{"compound": "B4Al2PSb5", "space_group": "P3m1", "method": "r2SCAN meta-GGA", "formation energy [eV per atom]": 0.18}
{"compound": "SnCd3O", "space_group": "Pm-3m", "method": "DFT (PBEsol)", "remark": "doubtful", "volume [Å³ per atom]": 19.9}
{"compound": "Be7HgS6Se2", "space_group": "P3m1", "method": "r2SCAN meta-GGA", "onset of strong absorption (10 per μm) [eV]": 4.054, "reflectance at 589 nm [%]": 18.55, "refractive index at 589 nm": 2.512, "extinction coefficient at 589 nm": 0.037, "refractive index at 193 nm": 3.591, "extinction coefficient at 193 nm": 1.125}
{"compound": "MoS2", "space_group": "P63mc", "method": "LDA (VWN)", "computed band gap [eV]": 0.00}
{"compound": "Sn4Pd", "space_group": "Ccce", "method": "MS-PBEl", "computed band gap [eV]": 0.00}
{"compound": "CrTe2", "space_group": "Pnnm", "system": "under biaxial strain of -1% in the (001) plane", "method": "DFT (PBEsol)", "remark": "not the ground state", "net magnetic moment [μB per atom]": 0.00, "experiment": "unstrained CrTe2 (P-3m1): saturation moment per atom = 0.5667 μB"}
{"compound": "In4Lu", "space_group": "P2_1/m", "method": "DFT (PBEsol)", "volume [Å³ per atom]": 23.7}
{"compound": "Ca3Al3Ge2NbO14", "space_group": "P321", "system": "keeping the Ca3Al3Si2NbO14 lattice", "method": "DFT (PBEsol)", "remark": "doubtful", "hole mass (harmonic mean over directions) [m_e]": 2.382}
{"compound": "Mg4ZnSSe4", "space_group": "P1", "system": "-2% uniaxial strain along [001]", "method": "HSE06 hybrid DFT", "computed smallest direct gap [eV]": 3.455, "hole mass (harmonic mean over directions) [m_e]": 0.572, "energy relative to the unstrained cell [meV/atom]": 1.773, "uniaxial stress, positive in tension [GPa]": -1.077}
{"compound": "ZnAlAg2Pd4", "space_group": "P4/mmm", "method": "HSE06 hybrid DFT", "computed band gap [eV]": 0.00}
{"compound": "GaBN2", "space_group": "P-4m2", "method": "DFT (PBEsol)", "hole mass (harmonic mean over directions) [m_e]": 0.539, "shear modulus (Hill average) [GPa]": 179.4, "Young's modulus (Hill average) [GPa]": 439.0, "elastic constant C11 [GPa]": 529.8, "elastic constant C12 [GPa]": 60.92}
{"compound": "SnCd6SiNF", "space_group": "F-43m", "system": "keeping the Ca6SnSiNF lattice", "method": "r2SCAN+SOC", "remark": "doubtful", "density of states within about 0.2 eV of the Fermi level [states/eV per atom]": 0.352}
{"compound": "Al3Cu3Ag2Ni2", "space_group": "Cm", "system": "6 GPa", "method": "r2SCAN meta-GGA", "longest distance from Cu to its first shell of neighbours [Å]": 2.900, "change in volume [%]": -4.148}
{"compound": "CaPbC2O6", "space_group": "R-3", "method": "r2SCAN meta-GGA", "computed band gap [eV]": 4.62}
{"compound": "SnGeSi2O8", "space_group": "P3", "method": "rigid-ion Morse (force field)", "volume [Å³ per atom]": 19.9}
{"compound": "CuGaS2", "space_group": "R-3m", "method": "B1WC", "computed smallest direct gap [eV]": 2.537, "experiment": "CuGaS2 (I-42d): band gap = 2.33 eV"}
{"compound": "Sr2Cs2AsSb", "space_group": "P4mm", "method": "SevenNet-0 (machine-learned potential)", "remark": "doubtful: it relaxed to a cell whose proportions differ from the given one's by over 8%; without LO-TO splitting", "highest zone-center phonon frequency [cm⁻¹]": 122}
{"compound": "Hg2Mg3SeTe4", "space_group": "R3m", "system": "under biaxial strain of -2% in the (0001) plane", "method": "HSE06 hybrid DFT", "volume [Å³ per atom]": 32.1}
{"compound": "orthorhombic ZrCaO3", "system": "8 GPa", "method": "r2SCAN meta-GGA", "volume [Å³ per atom]": 12.4, "experiment": "ZrCaO3 (Pnma) at ambient pressure: volume = 12.87 Å³/atom (diffraction)"}
{"compound": "TiNiO3", "space_group": "R32", "system": "under biaxial strain of -3% in the (0001) plane", "method": "rigid-ion Morse (force field)", "remark": "not the ground state", "volume [Å³ per atom]": 9.8, "experiment": "unstrained TiNiO3 (R-3): volume = 10.11 Å³/atom (diffraction)"}
{"compound": "Mg3As2", "space_group": "C2/m", "method": "HSE06 hybrid DFT", "computed smallest direct gap [eV]": 1.751, "hole mass (harmonic mean over directions) [m_e]": 0.365, "experiment": "Mg3As2 (cubic, Ia-3): band gap = 2.6 eV"}
{"compound": "InHg2CuS4", "space_group": "Pmn2_1", "method": "MACE-MPA-0+D3(BJ) (machine-learned potential)", "bulk modulus [GPa]": 61}
{"compound": "Pd2LaSb", "space_group": "Fm-3m", "method": "MACE-MPA-0 (machine-learned potential)", "volume [Å³ per atom]": 21.7}
{"compound": "Ni2YGe", "space_group": "P6_3/mmc", "method": "r2SCAN meta-GGA", "volume [Å³ per atom]": 16.2}